| formula | space group | case | method | remark | atomic volume [Å3/atom] | experiment |
|---|---|---|---|---|---|---|
| Al3B4N6As | R3m | +0.8% biaxial strain in the (0001) plane | TPSS | - | 9.2 | - |
| C20H12N4NiS8 | P-1 | - | r2SCAN+D3(BJ) | - | 12.4 | volume 13.13 Å³/atom (293 K, diffraction) |
| MnPtCu2 | P4/mmm | at 5 GPa | LDA | - | 12.2 | - |
| LiCu2TaSeS3 | Cm | - | MACE-MPA-0 (machine-learned potential) | - | 24.4 | - |
| Al7AsSb6 | I-4m2 | - | PBEsol | - | 28.4 | - |
| Fr2AsOF5 | I4mm | - | r2SCAN | - | 21.8 | - |
| MgGa2SSe3 | P1 | - | r2SCAN | - | 24.7 | - |
| lanthanum zirconium carbide LaZrC2 | R-3m | - | SevenNet-l3i5 (machine-learned potential) | - | 16.2 | - |
| LaW2Si2C | P4/mmm | - | PBEsol | - | 16.1 | - |
| C16H10ZnN4O2 | P-1 | at 2 GPa | r2SCAN+D3(BJ) | - | 8.9 | - |
| NaAs3O4I2 | Amm2 | at 2 GPa | MACE-MPA-0 (machine-learned potential) | - | 18.2 | - |
| potassium neodymium selenide KNdSe2 | R-3m | - | MS1 | not the ground state | 31.4 | - |
| intermetallic FeCoNi6 | Cmcm | - | MEAM (force field) | - | 11.1 | - |
| MgPbSnS3 | P3m1 | - | LDA | - | 21.7 | - |
| CSe2 | P42/mnm | at 0.5 GPa | r2SCAN+D3(BJ) | - | 28.5 | - |
| intermetallic Ta2Ga3 | P-1 | - | r2SCAN-L | - | 16.4 | - |
| Ca4Pt4Si3Ge | R3 | - | PBEsol | - | 21.3 | - |
| Y2WMoGe2C | Cm | - | r2SCAN | - | 18.1 | - |
| Sc3In2Ga2N7 | R3m | - | MACE-MPA-0 (machine-learned potential) | - | 11.4 | - |
| intermetallic Fe6Pt5Ni | Immm | +1% biaxial strain in the (100) plane | r2SCAN | - | 13.6 | - |
| MgGeZnSe3 | P3m1 | at 1.5 GPa | HSE06 | - | 20.2 | - |
| mercury arsenide HgAs2 | Pna21 | - | MACE-MPA-0 (machine-learned potential) | - | 28.9 | - |
| MgSiBi2 | P4/mmm | - | optB88-vdW | - | 26.6 | - |
| intermetallic CrRuIrGa | R3m | +1% uniaxial strain along [1-100] | PBEsol | - | 13.3 | - |
| ordered HfS1.5Se0.5 | Cm | - | r2SCAN+D3(BJ) | - | 29.4 | - |
| wurtzite InAs | P63mc | +1.6% biaxial strain in the (10-10) plane | PBEsol | - | 28.6 | unstrained InAs (F-43m): volume 27.79 Å³/atom (diffraction) |
| CuPbSeF | P4/nmm | - | PBEsol | - | 17.8 | - |
| intermetallic ZrPdAuTl | F-43m | - | OFR2 | - | 18.7 | - |
| ordered Sn0.6Ge0.4 | Imm2 | -1% uniaxial strain along [001] | PBEsol | - | 29.6 | - |
| Cu3VSe2Te2 | Cmm2 | Cmm2 order | HSE06 | - | 24.6 | - |
| Ba2RuBiO6 | Fm-3m | - | r2SCAN | not the ground state | 15.3 | Ba2RuBiO6 (Cmcm): volume 15.85 Å³/atom (293 K, diffraction) |
| HfZrSbAs | P-3m1 | - | PBEsol | - | 21.4 | - |